Calculated properties

[r²SCAN] NaCl-type lithium hydride: V/N = 8.0 A^3/atom [experiment: volume 8.45 Å³/atom (diffraction)]
[PBE+U] Ni₅ReO₈ (Cm): theoretical Eg sampled on the k-grid (possibly larger than the full-zone gap, set to 0 when less than 0.1 eV) = 0.00 eV
[GGA-PBE] Hf₂ZrNbO₈ (Pmm2), -1.5% uniaxial deformation along [100]: V/N = 11.2 A^3/atom
[GGA-PBE] scandium aluminate (ScAlO₃) (C2/c), under 12 GPa: hole conductivity effective mass (directional harmonic mean) = 0.934 m₀
[GGA-PBEsol] Ga₃Al₂Sb₅ (R3m): hole conductivity effective mass (directional harmonic mean) = 0.073 m₀
[GGA-PBEsol] post-perovskite sodium magnesium fluoride: V/N = 11.0 A^3/atom [experiment: NaMgF3 (Pnma): volume 11.16 Å³/atom (75 K, diffraction)]
[GFN1-xTB (tight binding)] SiGe (Imm2), +1% biaxial strain in the (010) plane: energy difference ΔE with respect to the unstrained lattice = 2.078 meV atom⁻¹, ⟨σ∥⟩ (tension positive) = 1.423 GPa
[PBE+D3(BJ)] CsCl-type CaTl: N(E) within ~0.2 eV of EF = 0.483 states/eV per atom, average band velocity magnitude at EF = 9.309 10⁵ m/s
[DFT-LDA] Mg₃Sb (Pm3̄m): Hill-averaged Poisson ratio = 0.318, longitudinal wave velocity of the polycrystalline aggregate = 4.424 km s⁻¹, transverse acoustic velocity vT in polycrystalline form = 2.283 km s⁻¹, Debye temperature ΘD from the average sound velocity = 273.7 K
[GGA-PBE] β-magnesium chloride: mean electronic dielectric constant ε∞ = 2.895, directionally averaged long-wavelength refractive index = 1.702, extraordinary minus ordinary refractive index = -0.080 [experiment: MgCl2 (R-3m): refractive index 1.675 (at 589 nm)]
[GGA-PBE] Nb₃W₂Mo (P3m1), +1.6% uniaxial deformation along [112̄0]: N(E) within ~0.2 eV of EF = 0.661 states/eV per atom, energy difference ΔE with respect to the unstrained lattice = 2.496 meV atom⁻¹, applied uniaxial stress (σ > 0 for tension) = 2.911 GPa
[GGA-PBEsol] CsMnP (P4/nmm), ferromagnetic (100) sheets with alternating magnetization: magnetic moment = 0.00 μ_B/atom
[GGA-PBE] SrSnS₃ (R3m): V/N = 24.7 A^3/atom
[r²SCAN] indium vanadate (InVO₄) (I4₁/a): electron band mass = 1.19 m₀
[DFT-LDA] GeH2 (P43212) (remark: doubtful: the k-points may have missed a band edge, or a crossing of bands): theoretical bandgap energy = 0.97 eV
[GGA-PBEsol] NaTl-type LiZn: ΔEf = -0.20 eV atom⁻¹
[GGA-PBE] NaBiO₂ (P4mm): V/N = 16.9 A^3/atom [experiment: NaBiO2 (C2/c): volume 15.60 Å³/atom (diffraction)]
[PET-OMAD-S+D3(BJ) (machine-learned potential)] SnPtSe₄, isolated sheet, uniaxial strain of +1.2% in the sheet plane, transverse to the shortest primitive vector: lowest zone-centre optic mode frequency (negative when imaginary) = 74.48 cm^-1
[r²SCAN] TaVC2 (P4/mmm): C13 = 142.4 GPa, C33 = 689.1 GPa, C44 = 192.7 GPa, Hill-averaged Poisson ratio = 0.220, longitudinal wave velocity of the polycrystalline aggregate = 7.712 km s⁻¹, transverse acoustic velocity vT in polycrystalline form = 4.619 km s⁻¹
[GGA-PBEsol] La₂RuAlO₆ (P4/mmm), under 3 GPa: length of lattice vector a = 3.839 Å, lattice parameter c = 7.663 Å, density ρ = 7.380 g cm⁻³, mean distance to the closest neighbouring atom = 2.049 Å, average distance from the Ru site to its 6 nearest neighbors = 1.945 Å
[WC] dihafnium sulfide (Hf₂S) (P6₃/mmc), biaxially strained by +1% in the (112̄0) plane: N(E) within ~0.2 eV of EF = 0.473 states/eV per atom
[MACE-MPA-0 (machine-learned potential)] HfTaTiO₆ (Imm2) (remark: without LO-TO splitting): highest Γ-point phonon frequency = 648 cm^-1
[DFT-LDA] Fe2PtNi (Pmm2): magnetic moment = 1.58 μ_B/atom
[GGA-PBEsol] eta-Cu₂In (P6₃/mmc): N(E) within ~0.2 eV of EF = 0.177 states/eV per atom